First-principles data

| crystal | symmetry | system | theory | remark | result | lab value |
|---|---|---|---|---|---|---|
| cubic NbKO3 | - | +1% axial strain along [001] at fixed cross-section | DFT (LDA) | - | E_strain 1.691 meV/atom; σ_uniaxial (tensile > 0) 4.303 GPa | - |
| NiIrFeTa | Pmmm | - | DFT (PBEsol) | - | Young's modulus (Voigt–Reuss–Hill average) 353.8 GPa; Poisson's ratio (Voigt–Reuss–Hill average) 0.280; longitudinal sound velocity vl (polycrystalline) 5.386 km s⁻¹; transverse elastic wave velocity in the polycrystal 2.978 km s⁻¹; Debye temperature derived from elastic moduli 420.2 K | - |
| Sn3Se4 | C2/m | - | TM | doubtful: it includes the strain energy of another functional's geometry | ΔHf -0.4 eV/atom | - |
| Co2Ti2Y | I4/mmm | - | DFT (PBEsol) | - | DOS near EF (about ±0.2 eV) 0.848 states/eV per atom | - |
| Pb4Ni4Y3 | Immm | - | DFT (LDA) | - | computed bandgap 0.0 eV | - |
| TlY3 | Pm-3m | biaxially strained by +1.5% in the (111) plane, cell otherwise fixed | DFT (PBEsol) | - | lowest ω_opt(Γ) (< 0 if imaginary) 79.36 cm-1 | - |
| Sn2SiSe3S | Cm | Cm site ordering, fraction of unlike pairs = 39% | DFT (PBEsol) | - | computed bandgap 0.3 eV | - |
| Ge2Bi2Se5 | - | isolated sheet, under an in-plane biaxial strain of -0.5% | hybrid DFT (HSE06) | - | electron affinity 4.7 eV | - |
| AlPtCoRu | F-43m | - | hybrid DFT (HSE06) | doubtful: it includes the strain energy of another functional's geometry | ΔHf -0.3 eV/atom | - |
| ZrCoNi | Cmcm | - | DFT (LDA) | - | DOS near EF (about ±0.2 eV) 0.891 states/eV per atom | - |
| CaCo2P2 | I4/mmm | - | optPBE-vdW | - | DOS near EF (about ±0.2 eV) 0.554 states/eV per atom; DOS spin polarization near EF 26.95 %; largest on-site spin moment 0.566 μ_B; E_MAE (easy axis > 0) -0.015 meV/atom; Ku -0.167 MJ/m³; orbital magnetic moment of the most magnetic element 0.026 μ_B | ordered moment = 0.32 μB (collapsed tetragonal, powder, for Co, neutron diffraction) |
| rutile SnO2 | P42/mnm | - | DFT (PBEsol) | - | elastic stiffness coefficient c33 402.5 GPa; elastic stiffness coefficient c44 89.12 GPa; Poisson's ratio (Voigt–Reuss–Hill average) 0.300; longitudinal sound velocity vl (polycrystalline) 6.710 km s⁻¹; transverse elastic wave velocity in the polycrystal 3.585 km s⁻¹; Debye temperature derived from elastic moduli 517.7 K | C33 = 449.6 GPa (cassiterite (rutile structure), 298 K), C44 = 103.7 GPa (single crystal), Poisson's ratio = 0.291 (polycrystal, 293 K), longitudinal speed of sound = 6.95 km/s (cassiterite), transverse speed of sound = 3.4 km/s (cassiterite), Debye temperature = 554.8 K (rutile, 298 K, from elastic constants, Hill average of measured single-crystal constants) |